Benchmark for C10H14MnN4O8 (P-1)

### Volume
| source | value | notes |
|---|---|---|
| r2SCAN+rVV10 | 9.12 Å³/atom | calculated |
| lab | 9.62 Å³/atom | 100 K, diffraction |